As measured, Sn4Au (Aea2) has a volume of 24.84 Å³/atom (diffraction). Within CHGNet 0.3.0 (machine-learned potential), η-Sn4Au in Ccce, no. 68 (remark: doubtful: it relaxed to a cell whose proportions differ from the given one's by over 8%) is found to have a volume per atom of 27.2 Å3/atom.

Within optB88-vdW, the BiIn2IrO8 (010) surface in Cmmm, no. 65 (film 10.4 angstroms in thickness) (remark: not the ground state) is found to have a density of electronic states g(E) within roughly 0.2 eV on either side of the Fermi level of 0.258 states/eV per atom, a spin polarization around the Fermi energy of 32.30 % and a largest on-site spin moment of 0.836 μB.

Y2Sc4InN7 in Imm2 was studied in DFT-r2SCAN, where its unit-cell edge length a equals 3.273 Å, its lattice parameter b equals 4.668 Å and its lattice constant c equals 22.93 Å.

Within DFT-HSE06, Mg2ZnCdTe4 in I-4 is found to have a volume per atom of 32.8 Å3/atom.

CuAgAuPd in P4mm, no. 99 was studied in PET-MAD-S 1.6 (machine-learned potential), where its volume per atom equals 15.4 Å3/atom.

the Ga2Co3Fe (101) surface in P4/mmm, no. 123 (film 5.4 angstroms in thickness) was studied in vdW-DF-cx, where its density of electronic states g(E) within roughly 0.2 eV on either side of the Fermi level equals 0.850 states/eV per atom, its spin polarization around the Fermi energy equals -32.15 % and its largest on-site spin moment equals 2.777 μB.

Mo8Ta in I4/mmm, no. 139 was studied in EAM (force field), where its volume per atom equals 15.8 Å3/atom.

Within BEEF-vdW, a (100) film of TlHBr2 (about 7 Å thick (on the ordered crystal's own axes)) is found to have a calculated min. direct gap of 2.931 eV.